First-principles data

compound  symmetry  case  theory  remark  result  measured
TiSrGeO5  P2_1/c  neutral O vacancy (V_O) (site 3 of 5), 32-atom cell, μ_i = μ_i(pure element)  DFT (r2SCAN)  doubtful: it includes the strain energy of another functional's geometry  E_form 3.81 eV  -
FeSb2 (0 0 1)  Pnnm  4.7 Å thick film  DFT (PBEsol)  doubtful  mean density of states in a window of roughly ±0.2 eV centred on E_F 1.177 states/eV per atom  -
Ni2CoFeB2  Fmm2  -  DFT (PBEsol)  -  ΔE_f -0.31 eV atom⁻¹  -
AlAgPtCo (1 1 0)  F-43m  8.6 Å thick film  DFT (PBEsol)  -  work function φ 4.79 eV  -
ordered Ge0.875Si0.125  Pmn2_1  substitutional Al impurity at the Si site (Al_Si), 1 in every 4 substituted  AM05  doubtful: it includes the strain energy of another functional's geometry  energy of substitution 0.28 eV  -
TaMoS4  P-6m2  neutral Ta-on-Mo antisite (Ta_Mo), supercell of 24 atoms  rev-vdW-DF2  -  mean radial displacement of the defect's first coordination shell (positive outward) 0.024 Å; maximum host-atom displacement Δr_max 0.026 Å  -
Ru3LaGeSi  P-6c2  -  DFT (LDA)  -  mean density of states in a window of roughly ±0.4 eV centred on E_F 0.825 states/eV per atom  -
AlGa2As3 (0 1 0)  Imm2  6.1 Å thick film  DFT (PBE)  -  γ_surf 0.60 J/m2  -
AlLiH4 (1 1 0)  P-43m  5.7 Å thick film  hybrid DFT (HSE06)  -  theoretical smallest direct gap 6.037 eV  -
InAlSr6N6  P-6  -  PW91  -  theoretical band gap 0.47 eV  -
SnBaS2  P2_1/c  substitutional La impurity at the Ba site (La_Ba), 1 in every 8 substituted  PET-OMat-S+D3(BJ) (machine-learned potential)  -  energy of substitution -0.15 eV  -
zinc-blende ZnS (1 1 0)  -  11.6 Å thick film  LAK  -  theoretical band gap 3.25 eV  bulk ZnS (sphalerite, F-43m): band gap = 3.6 eV (at Γ)
SnGeSeTe  R3m  -  DFT (PBE)  -  mean atomic volume 28.3 A^3/atom  -
Mo5W2 (0001)  R-3m  12.7 Å thick film  DFT (PBE)  doubtful: it includes the strain energy of another functional's geometry  γ_surf 3.09 J/m2  -
Zn4SSe2Te (11-20)  P3m1  8.0 Å thick film  MACE-MPA-0 (machine-learned potential)  -  γ_surf 0.20 J/m2  -
Al2TeSe  -  neutral Te vacancy in a sheet, 36-atom cell  MS2  doubtful  ionisation energy 5.64 eV  -
herzenbergite (SnS)  -  (0 1 0) surface plane, 8.0 Å thick film  DFT (PBE)  -  ionisation energy 5.06 eV  SnS (Pnma): ionisation energy = 4.71 eV (single crystal, 300 K, XPS)
Zr4SnHf3S16  C2/m  -  rev-vdW-DF2  -  ΔE_f -1.61 eV atom⁻¹  -
WSSe  -  neutral S vacancy (V_S) in a sheet, supercell of 36 atoms  DFT (PBEsol)  doubtful  conduction band minimum below the vacuum level 4.43 eV  -
GaAl2B3P6  Cm  -  DFT (PBE)  -  reciprocal of the direction-averaged inverse hole effective mass 0.321 mₑ; modulus of rigidity (Hill average) 73.34 GPa; VRH-averaged elastic modulus E 177.6 GPa; maximum zone-centre phonon frequency ω_max of the modelled cell 701.7 1/cm; formation energy referenced to the R3m phases of GaBP2 and AlBP2 0.376 meV atom⁻¹; Poisson's ratio (Voigt–Reuss–Hill average) 0.211  -
HfSSe  -  I substituting for Se (site 1 of 3) in a sheet, 1 in 9  DFT (PBE)  doubtful: it includes the strain energy of another functional's geometry  energy of substitution 0.51 eV  -
N-phase NbNaO3 (11-20)  -  11.0 Å thick film  DFT (PBEsol)  -  γ_surf 0.94 J/m2  -
GeSi5 (11-20)  P3m1  H-passivated thin film, t = 3.9 Å  DFT (PBE)  -  distance between the slab's top and bottom atomic planes, not counting H 1.961 Å; smallest separation between two non-hydrogen atoms 2.351 Å  -
wurtzite AlAs (10-10)  P6_3mc  13.9 Å thick film  r2SCAN+D4  -  ionisation energy 5.62 eV  AlAs (F-43m): ionisation energy = 6 eV
Se  P3_121  substitutional Br (Br_Se), 1 in every 27 substituted  r2SCAN+D3(BJ)  doubtful: it includes the strain energy of another functional's geometry  energy of substitution 0.65 eV  -
Ge7C  Cm  -  DFT (PBEsol)  -  mean density of states in a window of roughly ±0.2 eV centred on E_F 0.079 states/eV per atom  -
SnPtS2Se2  P3m1  -  PBE+D3(BJ)  -  length of lattice vector a 3.713 Å  -
B2 RhY (1 1 0)  -  4.8 Å thick film  DFT (PBEsol)  -  mean density of states in a window of roughly ±0.2 eV centred on E_F 0.568 states/eV per atom  -
vacancy-ordered double perovskite PbCs2Cl6  Fm-3m  -  DFT (PBE)  -  length of lattice vector a 10.84 Å; volumetric mass density 3.576 g/cm³; average distance from each atom to its closest neighbor 2.853 Å; smallest interatomic separation 2.573 Å  a = 10.415 Å (experimental value quoted from earlier work)
Ga3PO7  R3m  -  DFT (PBEsol)  doubtful: it includes the strain energy of another functional's geometry  ΔE_f -1.99 eV atom⁻¹  -
InN  -  substitutional Sn impurity at the In site (Sn_In), x_Sn = 12.5%  DFT (PBE)  -  length of lattice vector a 3.575 Å; unit-cell parameter c 5.814 Å; mean dopant-site bond length (CN = 4) 2.130 Å; volumetric strain based on volume per atom 0.758 %  -
GaNbO4  C2/m  (001) surface, 12.6 Å film  DFT (PBEsol)  -  γ_surf 0.68 J/m2  -